Calculated properties

| formula | space group | case | functional | calculated band-gap energy [eV] | experimental value |
|---|---|---|---|---|---|
| CaMg2Bi2 | P-3m1 | - | LDA | 0.6 | - |
| θ-tantalum(III) nitride | - | +2.25% uniaxial strain along [1-100] | PBEsol | 0.0 | unstrained TaN (ε, hexagonal B35): band gap 0 eV (a metal, no gap) |
| 3C-carborundum | - | +1% uniaxial strain along [110] | GW (G0W0 from PBE) | 2.1 | unstrained SiC (β, sphalerite, F-43m): band gap 2.3 eV (298 K) |
| 2H-stannic sulfide | - | -2.25% uniaxial strain along [1-100] | LDA+SOC | 1.0 | unstrained SnS2 (CdI2 type, P-3m1): band gap 2.21 eV (single crystal, 300 K, indirect, allowed transitions, optical absorption) |
| cubic zinc monosulfide | - | - | GW (G0W0 from PBEsol) | 3.4 | band gap 3.6 eV (β, 0 K) |
| GaBPSb | P3m1, trigonal | - | HSE06@PBE | 1.3 | - |
| calcite-type ScBO3 | R-3c | on the lattice of InBO3 | PBE0 | 6.8 | - |
| La2O2Se | P-3m1 | +2.25% uniaxial strain along [0001], other dimensions held | HSE06@PBE | 3.4 | - |
| orthorhombic silicon(IV) sulfide | Ibam, orthorhombic | - | LDA (VWN) | 2.4 | - |
| Ga2AlP2N | Cm | - | LDA | 0.3 | - |
| rock-salt indium mononitride | Fm-3m, cubic | - | r2SCAN | 0.4 | InN (P63mc): band gap 0.7 eV (photoluminescence) |
| cubic boron monophosphide | - | -0.5% uniaxial strain along [111] | HSE06 | 2.0 | unstrained BP (F-43m): band gap 2.0 eV (300 K) |